Simulation summary

Crystal & Space group & Case & Functional & Calculated maximum gap around the Fermi energy [eV] & Calculated energy separation between the highest filled and lowest empty states [eV] & experiment \\
\hline
alpha-Si$_3$N$_4$ & P31c & neutral point defect O$_\text{i}$, 28-atom simulation cell & PBE & 4.338 & 4.338 & undoped Si3N4 (P31c): optical gap 5.6 eV (powder, diffuse reflectance edge) \\